C8H6Br2CuN2 (C2/m): calculated and measured properties

Volume
- calculated, r2SCAN+rVV10: 11.47 Å³/atom
- measured: 11.80 Å³/atom (138 K, diffraction)